At the PBE level, Tm3GeO (Pm-3m) shows a formation energy per atom of -1.35 eV per atom.
According to r2SCAN, Li2RhGa (Fm-3m) has a formation energy per atom of -0.28 eV per atom.
According to r²SCAN+rVV10, Rb2PtBr6 (P-3m1) has a formation energy per atom of -1.13 eV per atom.
At the r²SCAN+rVV10 level, Ba2PdO2Cl2 (I4/mmm) shows a formation energy per atom of -2.35 eV per atom.
At the PBE level, Sc3Ru3PS2 (P-62m) shows a formation energy per atom of -1.08 eV per atom.
According to r²SCAN+rVV10, KTi2VO6 (P-1) has a formation energy per atom of -3.03 eV per atom.
At the r2SCAN level, BaLaCo4As4 (P4/mmm) shows a formation energy per atom of -0.69 eV per atom.
At the r2SCAN level, CuAu-ordered CuGaS2 (P-4m2) shows a formation energy per atom of -0.70 eV per atom.
At the r²SCAN+U level, NaV3O8 (P21/m) shows a formation energy per atom of -2.35 eV per atom.
According to r²SCAN+rVV10, wurtzite CdSe has a formation energy per atom of -0.73 eV per atom. Experiment gives it a formation enthalpy of -146.8 kJ/mol (α, 298.15 K, Knudsen/torsion effusion).
At the r2SCAN level, Ce4Ni15Al5 (Cmmm) shows a formation energy per atom of -0.47 eV per atom.
At the PBE level, RhPt4Ga2Si (Pbam) shows a formation energy per atom of -0.59 eV per atom.
At the r2SCAN level, Zr6SnSb (Pm-3) shows a formation energy per atom of -0.44 eV per atom.
At the PBE level, AuPO3 (R32) shows a formation energy per atom of -1.38 eV per atom.
At the r²SCAN+U level, FeTaO4 (C2/m) shows a formation energy per atom of -2.58 eV per atom.
At the r2SCAN level, Sr3SiO5 (I4/mcm) shows a formation energy per atom of -3.21 eV per atom.
At the r²SCAN+rVV10 level, CsAu3P2H2 (P-3m1) shows a formation energy per atom of -0.24 eV per atom.
At the r2SCAN level, KEuO2 (R-3m) shows a formation energy per atom of -2.56 eV per atom.
According to r2SCAN, Cs2ZnF4 (I4/mmm) has a formation energy per atom of -2.84 eV per atom.
According to r2SCAN, PdAu2Bi3 (Cmcm) has a formation energy per atom of -0.09 eV per atom.
At the PBE level, YCo2B2 (I4/mmm) shows a formation energy per atom of -0.58 eV per atom.
According to r²SCAN+U, Mn3FeO4 (I222) has a formation energy per atom of -1.81 eV per atom.
According to HSE06, SrO2 (C2/c) has a formation energy per atom of -1.93 eV per atom. In the lab, SrO2 (I4/mmm) shows a formation enthalpy of -633.6 kJ/mol (298 K, Kubaschewski thermochemical tables).
According to r²SCAN+rVV10, CuTeSeBr (P21/c) has a formation energy per atom of -0.25 eV per atom.
At the r²SCAN+rVV10 level, NiZr2S4 (Cm) shows a formation energy per atom of -1.58 eV per atom.
According to r²SCAN+rVV10, CsRhTiO4 (Pmmn) has a formation energy per atom of -2.23 eV per atom.
At the r2SCAN level, Ca3Ni2Be2P4 (P-3m1) shows a formation energy per atom of -0.95 eV per atom.
According to r²SCAN+rVV10, NbS2ICl (Cm) has a formation energy per atom of -1.00 eV per atom.
At the r²SCAN+U level, FeCrNb2O8 (P2) shows a formation energy per atom of -2.62 eV per atom.
At the HSEsol level, KLiTe (P4/nmm) shows a formation energy per atom of -1.21 eV per atom.
According to r²SCAN+rVV10, Ag4PbHgO4 (C2) has a formation energy per atom of -0.42 eV per atom.
At the PBEsol level, CuReO4 (I-4) shows a formation energy per atom of -1.32 eV per atom.